trigonal GaAl$_2$B$_3$As$_6$ (space group #156)
functional: DFT-r2SCAN
cell volume per atom: 18.2 Å3/atom

hexagonal LiNbO$_2$ (space group #194), +1% biaxial (0001) strain at constant perpendicular cell length
functional: GW (G0W0@PBE)
calculated smallest valence-to-conduction band gap at the same k-point: 2.307 eV

trigonal CuHfN$_2$ (space group #156)
functional: DFT-PBE
elastic modulus C$_{13}$: 102.8 GPa
elastic modulus C$_{33}$: 316.9 GPa
elastic modulus C$_{44}$: 36.79 GPa
ν$_{VRH}$: 0.342
speed of sound (longitudinal, polycrystalline): 5.382 km/s
v$_t$ (polycrystal): 2.638 km/s

tetragonal Y$_4$MnFe$_3$Si$_4$ (space group #115)
functional: PET-OMat-S (machine-learned potential)
elastic modulus C$_{44}$: 46.62 GPa
ν$_{VRH}$: 0.254
speed of sound (longitudinal, polycrystalline): 5.263 km/s
v$_t$ (polycrystal): 3.023 km/s
elastic Debye temperature θ$_D$: 382.3 K

orthorhombic Mg$_3$ZnO$_4$ (space group #65), uniaxial strain ∥ [100]: +1.5%, transverse dimensions constant
functional: DFT-PBE
mean nearest-neighbour distance: 2.126 angstrom
distance from zinc to the closest atom in its first coordination shell: 2.157 angstrom
longest Zn–neighbour distance in the first coordination sphere: 2.181 angstrom

monoclinic PbSi$_2$ (space group #12), in the SnSi$_2$ lattice
functional: DFT-PBE
mean nearest-neighbour distance: 2.425 angstrom
Pb-site bond length averaged over the 4 nearest neighbours: 2.705 angstrom

hexagonal La$_2$TiN$_2$S$_2$ (space group #187)
functional: DFT-PBEsol
remark: doubtful: it includes the strain energy of another functional's geometry
ΔH$_f$: -1.43 eV per atom

orthorhombic Ta$_2$C$_3$ (space group #62)
functional: DFT-PBE
near-Fermi-level density of states (DOS, window half-width ≈ 0.4 eV): 0.230 states/eV per atom

tetragonal FeCoNiPt (space group #123), in the FePdNiPt lattice
functional: DFT-PBEsol
net spin moment: 1.42 μB per atom
measured: unstrained FeCoNiPt (alloy, Fm-3m): saturation moment per atom = 1.452 μB (50 K, isothermal magnetization)

hexagonal K$_5$SeCl$_3$ (space group #189), in the K$_5$TeCl$_3$ lattice
functional: DFT (LDA)
mean nearest-neighbour distance: 3.001 angstrom
Se-site bond length averaged over the 6 nearest neighbours: 3.155 angstrom

tetragonal Sr$_2$HfZrO$_6$ (space group #87), biaxially strained by -0.8% in the (001) plane
functional: DFT (LDA)
remark: doubtful
directional harmonic mean hole mass ⟨1/m$_h$*⟩⁻¹: 0.740 m_e

tetragonal TiTaNbSi$_3$ (space group #107)
functional: DFT-PBEsol
cell volume per atom: 16.4 Å3/atom

rhombohedral GaAlPSb (space group #160)
functional: DFT-HSE06
calculated E$_g$: 0.99 eV

B2NP (space group P-6m2)
functional: GLLB-SC
electron band mass: 0.24 m_e

VSnSe4, sheet, -2% uniaxial strain in its plane, at right angles to a shortest lattice vector
functional: DFT-r2SCAN
remark: doubtful
net spin moment: 0.17 μB per atom

monoclinic In$_3$Ga$_4$AlSb$_8$ (space group #6)
functional: r²SCAN+rVV10
remark: doubtful: the gap is so narrow that the bands may be inverted
electron band mass: 0.03 m_e

Co4GeSi3 (space group R3), at 4.5 GPa
functional: DFT-PBE
cell volume per atom: 11.0 Å3/atom

tetragonal Sr$_2$IrO$_4$ (space group #139)
functional: DFT-PBE
near-Fermi-level density of states (DOS, window half-width ≈ 0.2 eV): 0.519 states/eV per atom

trigonal CdHg$_5$Te$_6$ (space group #157)
functional: MACE-MPA-0 (machine-learned potential)
remark: without LO-TO splitting
highest-frequency Γ mode without LO–TO splitting: 129 cm^-1

monoclinic IrPt$_2$NiSi$_4$ (space group #6), biaxially strained by +3% in the (100) plane
functional: DFT-PBE
near-Fermi-level density of states (DOS, window half-width ≈ 0.2 eV): 0.285 states/eV per atom

tetragonal Zr$_2$Au$_2$In (space group #127)
functional: DFT-PBEsol
volumetric mass density: 11.41 g/cm3
mean nearest-neighbour distance: 2.787 angstrom
lattice parameter a: 7.503 angstrom
lattice constant c: 3.573 angstrom
Au-site bond length averaged over the 9 nearest neighbours: 2.860 angstrom

CuAu-ordered Ga$_2$AsSb, biaxially strained by +1.2% in the (001) plane
functional: MACE-MPA-0 (machine-learned potential)
cell volume per atom: 27.0 Å3/atom

hexagonal Gd2O3 (space group P-3m1), +1% biaxial strain in the (0001) plane
functional: LDA (VWN)
net spin moment: 2.80 μB per atom

hexagonal MnNiP (space group #189), biaxially strained by +3% in the (0001) plane
functional: DFT (LDA)
(0001) out-of-plane strain: -3.430 %

MoPb2 (space group P6222)
functional: PET-OMat-S (machine-learned potential)
Hill shear modulus: 33.82 GPa
VRH Young's modulus: 90.41 GPa
elastic modulus C$_{11}$: 118.5 GPa
elastic modulus C$_{12}$: 58.83 GPa
elastic modulus C$_{13}$: 83.35 GPa
elastic modulus C$_{33}$: 178.3 GPa

cubic ZnAg$_2$Sn (space group #225)
functional: MS2
remark: doubtful: it includes the strain energy of another functional's geometry
ΔH$_f$: 0.08 eV per atom

trigonal GeSSe (space group #156)
functional: PBE+D3(BJ)
volumetric mass density: 4.886 g/cm3
mean nearest-neighbour distance: 2.485 angstrom
lattice parameter a: 3.504 angstrom
lattice constant c: 29.34 angstrom
Ge-site bond length averaged over the 6 nearest neighbours: 2.494 angstrom
measured: GeSSe (β): density = 3.6 g/cm³ (after shock compression)

Pb2ZrTiO6 (space group R3m), +1% biaxial strain in the (0001) plane
functional: DFT-PBE
cell volume per atom: 14.1 Å3/atom

Fe3CoNi8 (space group P2/m), +2.25% uniaxial strain along [001], other dimensions held
functional: MACE-MPA-0 (machine-learned potential)
elastic strain energy: 5.559 meV/atom
uniaxial tensile stress (negative in compression): 6.840 GPa

Cd3SSeTe (space group P3m1), +3% (0001) biaxial strain, out-of-plane dimension fixed
functional: DFT-PBEsol
remark: without LO-TO splitting
highest-frequency Γ mode without LO–TO splitting: 252 cm^-1

Al2Se2Te, sheet
functional: DFT (LDA)
calculated E$_g$: 0.00 eV

tetragonal NaCuSe (space group #129), -2.4% strain applied along the [110] axis
functional: RPBE
cell volume per atom: 20.5 Å3/atom
measured: unstrained NaCuSe (P4/nmm): volume = 19.11 Å³/atom (diffraction)